Measurements on Zn2NCl (Pna21) find a band gap of 3.21 eV. When Zn2NCl (Pna21) is calculated with HSE, the calculated least direct gap is 3.54 eV.
When I₂O₆Pb₃Se₂ (C2/c) is calculated with HSE, the calculated least direct gap is 3.67 eV and the calculated band gap with spin-orbit coupling is 3.15 eV.
We ran HSE on stannite Ag2CdGeSe4 (I-42m) and found that its calculated least direct gap is 0.87 eV and its calculated band gap with spin-orbit coupling is 0.78 eV.
When AsGaSZn (R3m) is calculated with HSE06+D3, the calculated least direct gap is 2.04 eV, the calculated band gap with spin-orbit coupling is 1.92 eV, the density is 4.85 g/cm³ and the energy above competing phases is 42 meV/atom.
We ran HSE on AgCrHfS₄ (Imma) and found that its calculated least direct gap is 1.63 eV.
When HgGa2O4 (Fd-3m) is calculated with HSE, the calculated least direct gap is 2.25 eV.
When La₆MoO₁₂ (R3̄) is calculated with HSE, the calculated least direct gap is 3.75 eV and the calculated band gap with spin-orbit coupling is 3.70 eV.
When Cu2CdSnTeSe3 (Cm) is calculated with HSE, the calculated least direct gap is 0.57 eV and the calculated band gap with spin-orbit coupling is 0.47 eV.
We ran HSE on CuCd2GaSe4 (Pmn21) and found that its calculated least direct gap is 1.34 eV and its calculated band gap with spin-orbit coupling is 1.25 eV.
We ran HSE on BeSe₄Zn₃ (I4̄2m) and found that its calculated least direct gap is 2.98 eV.
When Cd₂OTe (I4̄2d) is calculated with HSE, the calculated least direct gap is 0.62 eV, the calculated band gap with spin-orbit coupling is 0.43 eV, the density is 6.42 g/cm³ and the energy above competing phases is 108 meV/atom.
When KO₉Si₂V₃ (P6₃/mmc) is calculated with r²SCAN+U, the calculated least direct gap is 1.38 eV.
We ran HSE on Bi₂Pb₂Po₂S₃ (P3̄m1) and found that its calculated least direct gap is 0.64 eV.
When TiV2O7 (Pa-3) is calculated with HSE, the calculated least direct gap is 3.52 eV, the density is 2.78 g/cm³ and the energy above competing phases is -42 meV/atom.
We ran HSE on KCuO (I4/mmm) and found that its calculated least direct gap is 2.92 eV.
When SrAu2As4 (Fddd) is calculated with HSE, the calculated least direct gap is 0.94 eV and the calculated band gap with spin-orbit coupling is 0.19 eV.
When LiRbTe (P4/nmm) is calculated with HSE, the calculated least direct gap is 3.12 eV.
We ran rev-vdW-DF2 on CdI2-type MgI2 (P-3m1) and found that its calculated least direct gap is 3.53 eV.
We ran r²SCAN+rVV10 on MgPo (F4̄3m) and found that its calculated least direct gap is 1.74 eV.
We ran HSE on double perovskite Br₆Cs₂NaSc and found that its calculated least direct gap is 4.54 eV.
When Cd₃O₆S (P1̄) is calculated with HSE, the calculated least direct gap is 3.29 eV.
We ran HSE on BiCaLi (Pnma) and found that its calculated least direct gap is 1.10 eV and its calculated band gap with spin-orbit coupling is 0.52 eV.
We ran HSE on aluminate sodalite Al₆O₁₂SeSr₄ and found that its calculated least direct gap is 4.12 eV.
We ran HSE06+D3 on K₂Se₄SnSr (I4̄2m) and found that its calculated least direct gap is 2.97 eV, its calculated band gap with spin-orbit coupling is 2.83 eV, its density is 4.47 g/cm³ and its energy above competing phases is 17 meV/atom.